Calculated properties

PtTiS<sub>2</sub>Se<sub>2</sub> (C2/m) was studied in PET-OMat-S (machine-learned potential) (remark: doubtful: it includes the strain energy of another functional's geometry), where its ΔE<sub>f</sub> equals -0.71 eV atom⁻¹.

chalcopyrite CuAlS2 (I-42d) (-1% uniaxial strain along [001]) was studied in PET-OMat-S+D3(BJ) (machine-learned potential), where its E(ε) − E(0) equals 0.334 meV atom⁻¹ and its uniaxial stress σ (positive in tension) equals -0.578 GPa.

Within PBEsol, PbHfSr<sub>2</sub>O<sub>6</sub> (Pmm2) is found to have an effective mass of electrons of 0.26 m_e.

Al<sub>2</sub>InAs<sub>3</sub> (P3m1) (uniaxial [0001] strain of +1.6%) was studied in SevenNet-l3i5 (machine-learned potential), where its E(ε) − E(0) equals 1.793 meV atom⁻¹ and its uniaxial stress σ (positive in tension) equals 1.397 GPa.

Within r2SCAN, ordered Mg<sub>0.5</sub>Hg<sub>0.5</sub>Se (P3m1) (remark: without LO-TO splitting) is found to have a maximum zone-center phonon frequency (no LO-TO splitting) of 270 cm⁻¹.

Within PBE, Al<sub>3</sub>PAsSb (P3m1) (uniaxial [11-20] strain of -2%) is found to have an a-axis length of 4.111 Å, a cell length c of 10.14 Å, a calculated density of 3.498 g/cm³, an average nearest-neighbor distance ⟨d<sub>NN</sub>⟩ of 2.465 Å, a d<sub>min</sub>(Sb–first shell) of 2.592 Å and a maximum distance from Sb to its first-shell neighbors of 2.676 Å.

Within PBEsol, perovskite MoSrO<sub>3</sub> (Pm-3m) is found to have a near-Fermi-level density of states (DOS, window half-width ≈ 0.2 eV) of 0.352 states/eV per atom.

Within PET-OMat-S (machine-learned potential), VTaHfC<sub>2</sub> (R3m) is found to have a lowest optical-branch frequency at the BZ center (negative for an imaginary mode) of 104.7 cm⁻¹.

Within GFN1-xTB (tight binding), In₅GaAlN₇ (#160) (+1.2% (0001) biaxial strain) is found to have an E(ε) − E(0) of 2.025 meV atom⁻¹ and an average in-plane stress (tensile positive) of 1.665 GPa.

Within PBE, KBBF (KBe2BO3F2) (R32) (-2.25% biaxial strain in the (0001) plane, other dimensions held) is found to have an effective mass of electrons of 0.59 m_e.

Within PBEsol, SnCa<sub>2</sub>PBr<sub>3</sub> (P4/mmm) (uniaxial [100] strain of -0.75%) is found to have an average volume per atom of 28.4 A^3/atom.

Within WC, LaCa<sub>2</sub>GeP (P4mm) is found to have a near-Fermi-level density of states (DOS, window half-width ≈ 0.2 eV) of 0.325 states/eV per atom.

Within PET-OMAD-S (machine-learned potential), ReSTe (Pm) (remark: doubtful: it includes the strain energy of another functional's geometry) is found to have a ΔE<sub>f</sub> of -0.14 eV atom⁻¹.

ScInO3 (R-3) (-1% biaxial strain in the (0001) plane) was studied in PBEsol (remark: without LO-TO splitting), where its maximum zone-center phonon frequency (no LO-TO splitting) equals 618 cm⁻¹.

ordered Mg<sub>0.25</sub>Cd<sub>0.25</sub>Zn<sub>0.5</sub>S (P3m1) (uniaxial [11-20] strain of -1.5%) was studied in PBE+D3(BJ), where its average volume per atom equals 21.8 A^3/atom.

Ga<sub>3</sub>Te<sub>2</sub>S (P-3m1) (P-3m1 ordered phase, 33% dissimilar pairs) was studied in LDA, where its computed bandgap equals 0.00 eV.

beta-GaSe (P6<sub>3</sub>/mmc) (under biaxial strain of -1.2% in the (0001) plane) was studied in PBE+D3(BJ) (remark: doubtful), where its effective mass of electrons equals 0.34 m_e. Experimentally, unstrained GaSe (hexagonal, P63/mmc) has an electron mass of 0.5 m_e (in the basal plane).

Within PBE, Nb<sub>2</sub>Ti<sub>2</sub>HfN<sub>5</sub> (R3m) (remark: doubtful) is found to have a near-Fermi-level density of states (DOS, window half-width ≈ 0.2 eV) of 0.387 states/eV per atom.

SrAgAs (P4<sub>2</sub>/mmc) was studied in PET-OMAD-S (machine-learned potential), where its G<sub>VRH</sub> equals 11.44 GPa, its isotropic Young's modulus in the Voigt–Reuss–Hill (VRH) scheme equals 31.17 GPa, its elastic modulus C<sub>11</sub> equals 117.0 GPa, its elastic modulus C<sub>12</sub> equals 11.51 GPa, its elastic modulus C<sub>13</sub> equals 18.92 GPa and its elastic modulus C<sub>33</sub> equals 41.33 GPa.

TaV3N4 (Pmm2) was studied in PBEsol, where its calculated density equals 8.993 g/cm³, its average nearest-neighbor distance ⟨d<sub>NN</sub>⟩ equals 2.066 Å, its a-axis length equals 2.785 Å, its cell length b equals 5.382 Å, its cell length c equals 4.802 Å and its average distance from the V site to its 6 nearest neighbors equals 2.079 Å.

Within MACE-MPA-0 (machine-learned potential), MgSi<sub>2</sub>O<sub>4</sub> (Imma) is found to have a ΔE<sub>f</sub> of -2.37 eV atom⁻¹.

Within EAM (force field), hcp Ag (relaxed from hcp) is found to have a G<sub>VRH</sub> of 36.14 GPa, an isotropic Young's modulus in the Voigt–Reuss–Hill (VRH) scheme of 97.09 GPa, a structural energy difference ΔE relative to the fcc phase of 0.33 meV atom⁻¹, a polycrystalline Poisson's ratio ν (Hill average) of 0.343, a longitudinal sound velocity v<sub>l</sub> (polycrystalline) of 3.803 km/s and a shear sound speed (polycrystalline) of 1.857 km/s. Experimentally, Ag (Fm-3m) has a shear modulus of 29 GPa (polycrystal, cast block, average over directions, torsion), a Poisson's ratio of 0.364 (293 K), a longitudinal speed of sound of 3.71 km/s (polycrystal) and a transverse speed of sound of 1590 m/s (from measured elastic properties). Experimentally, Ag (fcc, Fm-3m) has a Young's modulus of 76 GPa (293 K).

BaSrHfZrO6 (F-43m) was studied in PBE (remark: doubtful), where its directionally averaged hole effective mass (harmonic mean) equals 1.189 m_e.

Rh<sub>2</sub>LaGe<sub>2</sub> (I4/mmm) was studied in MACE-MPA-0 (machine-learned potential), where its ΔE<sub>f</sub> equals -0.92 eV atom⁻¹.